DFT results

Q: What does AM05 give for SrNiAuGa in R3m, #160?
A: The atomic volume is 21.1 Å3/atom.

Task: estimate the HSE06 result for PbO2 in I41/amd.
Answer: theoretical lowest direct bandgap 1.340 eV

Q: What does optB88-vdW give for CsNaZnO2 in C2/c, #15?
A: The theoretical lowest direct bandgap is 2.277 eV.

Task: estimate the evGW0@r²SCAN result for NiCN2 in R-3m, #166 ((0001) biaxial strain, ε = -1.5%).
Answer: theoretical energy band gap 3.40 eV

Q: What does PBEsol give for CdGaAlSSe3 in P1, #1 ((001) biaxial strain, ε = +1%)?
A: The lowest zone-centre optic mode frequency (negative when imaginary) is 64.22 cm-1.

Task: estimate the r2SCAN result for SrFeN in P4/nmm, #129.
Answer: atomic volume 17.3 Å3/atom

Q: What does HSE06 give for Sn5Si7 in Cm, #8?
A: The atomic volume is 27.4 Å3/atom.

Q: What does LDA give for Ca2V2O7 in C2/m, #12 (remark: doubtful)?
A: The harmonic mean of the directional hole effective masses is 3.322 m_0.

Q: What does r2SCAN give for InAl2BN4 in P-42m (+1.2% uniaxial strain along [001])?
A: The lowest zone-centre optic mode frequency (negative when imaginary) is 213.7 cm-1, the κl,avg (300 K) is 40.58 W m-1 K-1, the lattice thermal conductivity perpendicular to the c axis at 300 K is 42.77 W m-1 K-1, the c-axis phonon thermal conductivity κph at T = 300 K is 36.21 W m-1 K-1 and the average lattice thermal conductivity of the isotopically pure crystal at 300 K is 40.90 W m-1 K-1.

Q: What does LDA give for PdInSn in Ima2, #46 (remark: doubtful: it includes the strain energy of another functional's geometry)?
A: The ΔEf is -0.43 eV per atom.

Task: estimate the r2SCAN result for TaPdNi2Ge2 in P4mm.
Answer: net magnetization 0.11 μB/atom

Task: estimate the PBEsol result for Cr5Al in P4/mmm, #123 (remark: doubtful).
Answer: ΔEf 0.00 eV per atom

Q: What does r2SCAN give for Ba2Pt2RhAuB4 in C222, #21?
A: The atomic volume is 18.0 Å3/atom.

Q: What does optB88-vdW give for TaNbV3Al in R3m, #160 (remark: doubtful: it includes the strain energy of another functional's geometry)?
A: The mixing enthalpy with respect to R-3m Nb2V3Al and R-3m Ta2V3Al is 1.200 meV atom⁻¹.

When Ta3Au (Pm-3n) is measured, the volume is 17.78 Å³/atom (diffraction).
Q: What does HSE06 give for A15 Ta3Au in Pm-3n?
A: The atomic volume is 17.7 Å3/atom.

Task: estimate the r2SCAN result for Cu3TaS2Te2 in Cmm2, #35 (-1.5% [010] uniaxial strain).
Answer: longest S–neighbour distance in the first coordination sphere 2.358 Å and mean ε_trans 0.273 %

Q: What does PBEsol give for AgGaSe2 in P-4m2, #115?
A: The lowest zone-centre optic mode frequency (negative when imaginary) is 37.84 cm-1.

Q: What does SevenNet-l3i5 (machine-learned potential) give for Zr2TiPt3GeSi2 in Imm2, #44 (shear strain of +1.5% between the [010] and [001] directions)?
A: The strain energy per atom is 0.520 meV atom⁻¹ and the shear stress is 0.582 GPa.

Q: What does PBEsol give for In3Ga2N5 in R3m, #160?
A: The atomic volume is 13.8 Å3/atom.

Task: estimate the HSE12 result for Ta3NbCo4Ge4 in P-43m, #215 (+1% [110] uniaxial strain).
Answer: theoretical energy band gap 1.91 eV

Q: What does MACE-MPA-0 (machine-learned potential) give for Ga2O3 in R3m, #160 ((0001) biaxial strain, ε = -0.5%)?
A: The strain energy per atom is 0.723 meV atom⁻¹ and the average in-plane normal stress (+ tensile, − compressive) is -2.215 GPa.

Q: What does SevenNet-l3i5 (machine-learned potential) give for MnFe2Ga in Fm-3m, #225 (in the MnFe2Si lattice) (remark: without LO-TO splitting)?
A: The top zone-centre optical mode is 284 cm-1.

Task: estimate the PET-MAD-S 1.6+D3(BJ) (machine-learned potential) result for HfTi3Sn2C6 in P3m1, #156.
Answer: atomic volume 14.3 Å3/atom

Task: estimate the PBEsol result for IrPd2Zn in I4/mmm.
Answer: mean density of states in a window of roughly ±0.2 eV centred on EF 1.197 states/eV per atom, mean Fermi speed 2.112 10⁵ m/s, G_VRH 71.29 GPa, polycrystalline Young's modulus (Hill) 193.1 GPa, elastic constant C11 278.6 GPa and elastic constant C12 186.2 GPa

Task: estimate the LDA result for VRh in Pm-3m, #221 (remark: without LO-TO splitting).
Answer: top zone-centre optical mode 143 cm-1

Task: estimate the TASK result for Ga4Al3NSb6 in R3m, #160.
Answer: theoretical energy band gap 0.00 eV

Q: What does r²SCAN+rVV10 give for InGeTe3 in R-3, #148?
A: The theoretical energy band gap is 0.85 eV.

Task: estimate the HSE06 result for CoNi2Ga3 in P4/mmm, #123.
Answer: mean density of states in a window of roughly ±0.2 eV centred on EF 0.242 states/eV per atom

Task: estimate the LDA result for MgSc3O in Pm-3m, #221 (shear strain of +3% between the [110] and [001] directions).
Answer: mean density of states in a window of roughly ±0.2 eV centred on EF 0.609 states/eV per atom, strain energy per atom 3.758 meV atom⁻¹ and shear stress 2.334 GPa

Q: What does HSE06 give for Cd3Mg2SeTe4 in I-4m2, #119 (under 1 GPa)?
A: The theoretical energy band gap is 1.98 eV.

Task: estimate the r2SCAN result for Mg2LuAs2 in P-3m1, #164.
Answer: mean density of states in a window of roughly ±0.2 eV centred on EF 0.301 states/eV per atom, G_VRH 39.96 GPa, polycrystalline Young's modulus (Hill) 101.3 GPa, elastic constant C11 114.8 GPa, elastic constant C12 53.69 GPa and elastic constant C13 49.10 GPa

Task: estimate the N12 result for La2Rh in P-3m1.
Answer: ΔEf -0.44 eV per atom